First-principles data

Task: estimate the r²SCAN+U result for CuLi2O2 in C2/m, No. 12.
Answer: max. atomic moment 0.66 Bohr magnetons, saturation magnetization 0.00 T and lowest energy among non-FM spin configurations, referenced to FM -5 meV per magnetic atom
Measurements on CuLi2O2 (Immm) find a saturation moment per atom of 0.198 μB (single crystal, in a saturating field, 1.45 K, pulsed-field magnetization to 60 T). Measurements on CuLi2O2 (orthorhombic Immm) find an ordered moment of 0.96 μB (for Cu, powder neutron diffraction).